Task: estimate the PBEsol+D3(BJ) result for antifluorite dimagnesium carbide.
Answer: computed smallest direct gap 1.709 eV

Q: What does PBEsol+D3(BJ) give for Ba2CaSeO6 in Fm-3m?
A: The computed smallest direct gap is 2.559 eV.

Q: What does EV93 give for Zn2Hg2SSe3 in R3m?
A: The computed smallest direct gap is 0.367 eV.

Task: estimate the revPBE0 result for Sc6SeTe8 in P3m1 (+2% biaxial strain in the (0001) plane).
Answer: computed smallest direct gap 2.509 eV

Task: estimate the DFT-HSE06 result for RbZn4As3 in P4/mmm.
Answer: computed smallest direct gap 0.659 eV
As measured, it has a band gap of 0.58 eV (polycrystal, Arrhenius fit of intrinsic resistivity above 595 K).

Q: What does GW (G₀W₀@r2SCAN) give for C2H10N2OSe3W in P21/c?
A: The computed smallest direct gap is 3.900 eV.

Task: estimate the HSE06+D3 result for CIF3 in Cmc21 (+0.75% biaxial strain in the (010) plane).
Answer: computed smallest direct gap 4.762 eV, energy relative to the unstrained cell -0.224 meV/atom and mean in-plane stress, positive in tension 0.079 GPa

Q: What does MS1 give for LaSiO in R-3m?
A: The computed smallest direct gap is 1.090 eV.